DFT results

Compound  Symmetry  Case  Method  Remark  Result  observed
PtSbSe(100) surface  Pmn2₁  film 10.2 angstroms in thickness  DFT (PBEsol)  -  DOS near E_F (about ±0.2 eV) 0.431 states/eV per atom  -
La3CuO6  -  (110) film, about 10 Å thick (on the ordered crystal's own axes)  WC  -  CBM depth below vacuum 4.39 eV  -
CrSeBr  P3m1  sheet, 2 layers  HSEsol  -  highest spin magnetic moment among all atomic sites 3.223 μB  -
barium strontium oxide (BaSr₂O)  Fd-3m  neutral Oᵢ defect, supercell of 32 atoms  DFT (PBEsol)  doubtful: the moment doesn't fit the electron count, so bands are partly filled on this k-mesh  total spin moment m_s of the cell 1.59 μB; highest spin magnetic moment among all atomic sites 0.101 μB  -
ruthenium iridium oxide (RuIrO₄)  I4₁md  (110) slab, film 11.2 angstroms in thickness  MS-B86bl  doubtful: it includes the strain energy of another functional's geometry  surface energy per unit area 1.73 J/m²  -
ZrNbO4  C2/m  (001) surface, 19.2 Å film  r2SCAN meta-GGA  -  mean nearest-neighbour distance 1.954 Å; slab thickness between the outermost nuclei 17.48 Å; minimum interatomic distance 1.807 Å  -
yttrium silver sulfide (YAgS₂)  P3m1  -  PET-OMat-S (machine-learned potential)  -  compression modulus 60 GPa  -
silver gold tin antimonide (Ag₃AuSn₄Sb₄)  P-43m  -  DFT (PBEsol)  -  volume per atom 25.5 Å3/atom  -
intermetallic Zr₅Mo(101) surface  P4/mmm  film 6.4 angstroms in thickness  r2SCAN meta-GGA  -  mean nearest-neighbour distance 2.824 Å; slab thickness between the outermost nuclei 5.396 Å; minimum interatomic distance 2.620 Å  -
yttrium manganese nickel oxide (Y₂MnNiO₆)  C2/m  -  r2SCAN+rVV10  -  highest spin magnetic moment among all atomic sites 2.750 μB  Y2MnNiO6 (P21/c): ordered moment 3.12 μB (for Mn, 10 K, neutron powder diffraction)
Sc3As2S  C2/m  -  PET-MAD-S 1.6 (machine-learned potential)  -  volume per atom 19.6 Å3/atom  -
ordered GeSe₀.₂₅Te₀.₇₅  Cm  neutral V_Se defect, supercell of 32 atoms  DFT-LDA  -  theoretical occupied-unoccupied gap 0.077 eV  -
Au4InSnSb2  I4/mmm  (100) surface, 14.1 Å film  HSE06 hybrid DFT  doubtful  DOS near E_F (about ±0.2 eV) 0.425 states/eV per atom  -
Ga₂GeSe  I-42d  -  r2SCAN meta-GGA  -  theoretical E_g^dir 0.838 eV  -
ordered In₀.₅Ga₀.₅P₀.₅As₀.₅(010) surface  Pmm2  film 18.3 angstroms in thickness  HSE06 hybrid DFT  -  ionisation energy 5.26 eV  -
SrInClBr₂(010) surface  P2₁/m  film 11.8 angstroms in thickness  TASK  -  CBM depth below vacuum 0.96 eV  -